{"compound": "hexagonal-diamond Ge", "space_group": "P63/mmc", "method": "PET-OMat-S (machine-learned potential)", "remark": "without LO-TO splitting", "ω_max(Γ) [cm-1]": 276, "experiment": "highest zone-centre phonon = 299 cm⁻¹ (4-layer polytype, powder, Raman)"}